Simulation summary

Crystal; Space group; Case; Method; Remark; Result; measured
WHfO₄; No. 65; -; DFT-LDA; -; mean density of states in a window of roughly ±0.2 eV centred on EF 0.701 states/eV per atom; -
PbSn₂Si; No. 160; -; GGA-PBE; -; "mean density of states in a window of roughly ±0.2 eV centred on EF 0.178 states/eV per atom; average band velocity magnitude at EF 5.762 10⁵ m/s"; -
WGeSi; No. 107; (001) in-plane biaxial strain of +3%, no out-of-plane cell relaxation; GGA-PBE; -; "mean density of states in a window of roughly ±0.2 eV centred on EF 0.165 states/eV per atom; average band velocity magnitude at EF 4.378 10⁵ m/s; strain energy 36.78 meV per atom; direction-averaged in-plane stress σip (positive for tension) 12.56 GPa"; -
ordered CoPtGe₀.₅Si₁.₅; No. 6; -; GGA-PBE; -; mean density of states in a window of roughly ±0.2 eV centred on EF 0.187 states/eV per atom; -
Sn₄AuIn₄Ag; No. 5; biaxial ε∥ = +2.4%, (010) plane; MS2; doubtful; mean density of states in a window of roughly ±0.2 eV centred on EF 0.524 states/eV per atom; -
Zn₂ScAu; No. 225; -; r²SCAN; -; "mean density of states in a window of roughly ±0.2 eV centred on EF 0.293 states/eV per atom; average band velocity magnitude at EF 6.843 10⁵ m/s"; -
OsMnVZr; No. 216; -; GGA-PBE; doubtful; mean density of states in a window of roughly ±0.2 eV centred on EF 0.305 states/eV per atom; -
HfTaTi₂Si₄; No. 47; biaxial ε∥ = +1%, (001) plane; GGA-PBEsol; -; "mean density of states in a window of roughly ±0.2 eV centred on EF 0.560 states/eV per atom; strain energy 1.649 meV per atom; direction-averaged in-plane stress σip (positive for tension) 1.658 GPa"; -
rock salt ZrN; No. 225; -; GGA-PBE; -; "mean density of states in a window of roughly ±0.2 eV centred on EF 0.342 states/eV per atom; average band velocity magnitude at EF 9.989 10⁵ m/s; Hill-averaged shear modulus GH 148.6 GPa; VRH Young's modulus 372.1 GPa; C11 532.8 GPa; C12 108.8 GPa"; shear modulus 153 GPa (rock salt, average shear modulus), Young's modulus 510 GPa (fcc), C11 471 GPa (rock salt), C12 88 GPa (295 K, neutron scattering)
hcp Sc; -; -; GGA-PBEsol; -; "mean density of states in a window of roughly ±0.2 eV centred on EF 1.921 states/eV per atom; average band velocity magnitude at EF 2.437 10⁵ m/s"; -
Pd3AlPb2Br2; Imm2; on the lattice of Pd3AlPb2I2; r²SCAN+rVV10; doubtful: the k-mesh, or the interpolation on it, may be too coarse; mean density of states in a window of roughly ±0.2 eV centred on EF 0.314 states/eV per atom; -
CuSrSb; No. 194; +2% [0001] uniaxial strain; GGA-PBE; doubtful; mean density of states in a window of roughly ±0.2 eV centred on EF 0.099 states/eV per atom; -
NbMoSe4; Cm; +1.5% uniaxial strain along [100]; GFN1-xTB (tight binding); -; "mean density of states in a window of roughly ±0.2 eV centred on EF 0.701 states/eV per atom; strain energy 0.850 meV per atom; axial stress under uniaxial loading (tensile positive) 1.090 GPa"; -
cubic perovskite MoBaO₃; -; -; PW91+U; -; mean density of states in a window of roughly ±0.2 eV centred on EF 0.405 states/eV per atom; -
Al₃Ag₂Ni; No. 123; biaxial ε∥ = +1.5%, (001) plane; GGA-PBE; -; "mean density of states in a window of roughly ±0.2 eV centred on EF 0.260 states/eV per atom; strain energy 0.926 meV per atom; direction-averaged in-plane stress σip (positive for tension) 1.024 GPa"; -
PbSiGe₂; No. 115; -; optB88-vdW; -; "mean density of states in a window of roughly ±0.2 eV centred on EF 0.111 states/eV per atom; Hill-averaged shear modulus GH 26.76 GPa; VRH Young's modulus 67.51 GPa; C11 86.23 GPa; C12 22.47 GPa; C13 33.69 GPa"; -
TiSSe; -; atomically thin sheet; r²SCAN+rVV10; -; mean density of states in a window of roughly ±0.2 eV centred on EF 0.171 states/eV per atom; -
PdTe₂; No. 164; 4 GPa; GGA-PBEsol; -; "mean density of states in a window of roughly ±0.2 eV centred on EF 0.458 states/eV per atom; average band velocity magnitude at EF 7.193 10⁵ m/s"; -
In; No. 220; biaxial ε∥ = -1%, (001) plane; r²SCAN+D3(BJ); doubtful: the k-mesh, or the interpolation on it, may be too coarse; mean density of states in a window of roughly ±0.2 eV centred on EF 0.470 states/eV per atom; -
CdLi₂Si; No. 187; -; SCAN; -; "mean density of states in a window of roughly ±0.2 eV centred on EF 0.450 states/eV per atom; average band velocity magnitude at EF 8.324 10⁵ m/s"; -
W2MoGe3Si3; I4mm; +2% biaxial strain in the (001) plane, other dimensions held; GGA-PBEsol; doubtful: the average over energy may be far from the value at the Fermi level itself, and can even change the other way; mean density of states in a window of roughly ±0.2 eV centred on EF 0.170 states/eV per atom; -
Ru2PdPtSi2; P-6m2; -; GGA-PBE; -; mean density of states in a window of roughly ±0.2 eV centred on EF 0.661 states/eV per atom; -
Pb2Si3C3Sn2; R3m; -; rev-vdW-DF2; -; mean density of states in a window of roughly ±0.2 eV centred on EF 0.328 states/eV per atom; -
Bi₂Sn₆AuPd; No. 3; biaxial ε∥ = -2.4%, (100) plane; GGA-PBEsol; doubtful; mean density of states in a window of roughly ±0.2 eV centred on EF 0.408 states/eV per atom; -
Co; No. 225; -; r²SCAN; -; "mean density of states in a window of roughly ±0.2 eV centred on EF 0.643 states/eV per atom; average band velocity magnitude at EF 5.385 10⁵ m/s; spin polarisation in the vicinity of the Fermi level -60.84 %; Hill-averaged shear modulus GH 110.7 GPa; VRH Young's modulus 283.7 GPa; C11 291.8 GPa"; "Young's modulus 199.7 GPa (β (fcc), 298 K), C11 225 GPa (298 K); Co (P63/mmc): shear modulus 80 GPa (298 K)"
Nb₂Ta₂TiN₅; No. 12; biaxial ε∥ = +1%, (010) plane; GGA-PBE; -; mean density of states in a window of roughly ±0.2 eV centred on EF 0.353 states/eV per atom; -
TiNbPb₂O₆; No. 25; -; GGA-PBE; -; mean density of states in a window of roughly ±0.2 eV centred on EF 0.261 states/eV per atom; -
WP₂; No. 139; in the WAs₂ lattice; PBE+D3(BJ); -; "mean density of states in a window of roughly ±0.2 eV centred on EF 0.684 states/eV per atom; average band velocity magnitude at EF 5.058 10⁵ m/s"; -
Cu₂CaSi₂; No. 139; 4 GPa; DFT-LDA; -; mean density of states in a window of roughly ±0.2 eV centred on EF 0.292 states/eV per atom; -
RhFe₃; No. 225; in the Fe₃Al lattice; GGA-PBE; -; "mean density of states in a window of roughly ±0.2 eV centred on EF 0.649 states/eV per atom; average band velocity magnitude at EF 2.856 10⁵ m/s; spin polarisation in the vicinity of the Fermi level 7.54 %; largest local magnetic moment (spin contribution) 2.734 Bohr magnetons"; -
Al₄CuRu; No. 65; (100) in-plane biaxial strain of -1.5%, no out-of-plane cell relaxation; r²SCAN; -; "mean density of states in a window of roughly ±0.2 eV centred on EF 0.286 states/eV per atom; strain energy 7.061 meV per atom; direction-averaged in-plane stress σip (positive for tension) -5.608 GPa"; -
ordered Nb₀.₈Ta₀.₂N; No. 187; +1% [0001] uniaxial strain; GGA-PBEsol; -; "mean density of states in a window of roughly ±0.2 eV centred on EF 0.090 states/eV per atom; strain energy 2.377 meV per atom; axial stress under uniaxial loading (tensile positive) 7.499 GPa"; -